Computed values

We ran r²SCAN on ReB2 in P63/mmc and found that its G-modulus is 289.2 GPa and its E-modulus is 680 GPa. Experimentally, ReB2 (hexagonal ReB2 type, P63/mmc) has a shear modulus of 273 GPa (295 K, resonant ultrasound spectroscopy) and a Young's modulus of 661 GPa (295 K, resonant ultrasound spectroscopy).
We ran r²SCAN on KFeO₂ in #43 and found that its G-modulus is 24 GPa and its E-modulus is 62 GPa.